Calculations on GaAlBiSb [Cc, monoclinic] (+4.5% shear strain between [001] and [010]) with PET-OMat-S (machine-learned potential) (remark: without LO-TO splitting) yield an ω_max(Γ) of 297 1/cm.

With PBEsol, we obtain for Sr2AlO3H [I4mm, tetragonal] (remark: without LO-TO splitting) an ω_max(Γ) of 925 1/cm.

With LDA, we obtain for Ca2N2S [C2/c, monoclinic] (remark: without LO-TO splitting) an ω_max(Γ) of 1605 1/cm.

With HSE06, we obtain for Ti4ZnInN2 [P-6m2, hexagonal] (-2% uniaxial strain along [1-100]) (remark: without LO-TO splitting) an ω_max(Γ) of 633 1/cm.

Calculations on ZrSiO4 [I-4m2, tetragonal] with PBEsol (remark: without LO-TO splitting) yield an ω_max(Γ) of 1049 1/cm. When ZrSiO4 (zircon, tetragonal, I41/amd) is measured, the highest zone-centre phonon is 1008 cm⁻¹ (Raman spectroscopy).

Calculations on cubic CaSiO3 perovskite (+4.5% biaxial strain in the (110) plane, other dimensions held) with PBEsol (remark: without LO-TO splitting) yield an ω_max(Γ) of 645 1/cm.

Calculations on CdSn [Pm-3m, cubic] (on the lattice of InSn) with PBEsol (remark: without LO-TO splitting) yield an ω_max(Γ) of 73 1/cm.

Calculations on Mg3PtZn3Ge2 [P-62m, hexagonal] with PBEsol (remark: without LO-TO splitting) yield an ω_max(Γ) of 233 1/cm.

With LDA, we obtain for MgTl2O2 [R-3m, rhombohedral] (remark: without LO-TO splitting) an ω_max(Γ) of 484 1/cm.

With MACE-MPA-0 (machine-learned potential), we obtain for MgBiO3 [R-3, rhombohedral] (+2% biaxial strain in the (10-10) plane) (remark: without LO-TO splitting) an ω_max(Γ) of 503 1/cm.

With PBEsol, we obtain for RhCuTe4 [P2/m, monoclinic] (-1.6% uniaxial strain along [100]) (remark: without LO-TO splitting) an ω_max(Γ) of 211 1/cm.

Calculations on In2AlBP4 [Amm2, orthorhombic] with r2SCAN (remark: without LO-TO splitting) yield an ω_max(Γ) of 585 1/cm.

With PBEsol, we obtain for Cd4Hg2STe5 [P3m1, trigonal] (+2% biaxial strain in the (0001) plane) (remark: without LO-TO splitting) an ω_max(Γ) of 258 1/cm.

Calculations on GaAl5NAs5 [P3m1, trigonal] with GFN1-xTB (tight binding) (remark: without LO-TO splitting) yield an ω_max(Γ) of 564 1/cm.

With HSE12s, we obtain for LaLiSTe [R-3m, rhombohedral] (+1.5% biaxial strain in the (10-10) plane) (remark: without LO-TO splitting) an ω_max(Γ) of 306 1/cm.

With PBEsol, we obtain for HfPd2 [I4/mmm] (remark: without LO-TO splitting) an ω_max(Γ) of 191 1/cm.

Calculations on HgLaScCd [F-43m, cubic] with HSE03 (remark: without LO-TO splitting) yield an ω_max(Γ) of 140 1/cm.

Calculations on SrSnV2O8 [P-3m1, trigonal] with r2SCAN (remark: without LO-TO splitting) yield an ω_max(Γ) of 983 1/cm.

Calculations on cubic MnZrF6 with r2SCAN (remark: without LO-TO splitting) yield an ω_max(Γ) of 640 1/cm.

With HSE06, we obtain for TiTaMoAl [Pmmm] (remark: without LO-TO splitting) an ω_max(Γ) of 372 1/cm.

With PBEsol, we obtain for Sr2PdH4 [I4/mmm] (on the lattice of Ca2PdH4) (remark: without LO-TO splitting) an ω_max(Γ) of 1775 1/cm.

Calculations on MgAg2SiTe4 [I-4, tetragonal] with r2SCAN (remark: without LO-TO splitting) yield an ω_max(Γ) of 338 1/cm.

Calculations on Sn6SSeTe4 [P3m1, trigonal] (on the lattice of Ge6SSeTe4) with rVV10 (remark: without LO-TO splitting) yield an ω_max(Γ) of 207 1/cm.

Calculations on HfNbSi2C4 [P3m1, trigonal] with r2SCAN (remark: without LO-TO splitting) yield an ω_max(Γ) of 817 1/cm.

Calculations on TiIr2Ga [I4/mmm, tetragonal] with MACE-MPA-0 (machine-learned potential) (remark: without LO-TO splitting) yield an ω_max(Γ) of 232 1/cm.

Calculations on Hf2VMo2 [R-3m, rhombohedral] (+2.4% uniaxial strain along [11-20]) with PBEsol (remark: without LO-TO splitting) yield an ω_max(Γ) of 217 1/cm.

Calculations on Ni3Au2Bi [P-6m2, hexagonal] with optB88-vdW (remark: without LO-TO splitting) yield an ω_max(Γ) of 246 1/cm.

With PET-MAD-S 1.6 (machine-learned potential), we obtain for In3AsSb2 [P3m1, trigonal] (remark: without LO-TO splitting) an ω_max(Γ) of 207 1/cm.

Calculations on Fe7Al2 [P-3m1] (at 9 GPa) with PBEsol (remark: without LO-TO splitting) yield an ω_max(Γ) of 397 1/cm.

With PET-OMat-S (machine-learned potential), we obtain for MgScAgNi [F-43m, cubic] (on the lattice of MgScPdNi) (remark: without LO-TO splitting) an ω_max(Γ) of 282 1/cm.

Calculations on Fe8Co2InSn [I4/mmm, tetragonal] with PET-OMat-S (machine-learned potential) (remark: without LO-TO splitting) yield an ω_max(Γ) of 276 1/cm.

Calculations on Te [P3121] (+0.5% uniaxial strain along [0001]) with PBEsol (remark: doubtful: it relaxed to a cell whose proportions differ from the given one's by over 8%; without LO-TO splitting) yield an ω_max(Γ) of 125 1/cm. As measured, unstrained Te (P3221) has a highest zone-centre phonon of 141 cm⁻¹ (Raman at room temperature).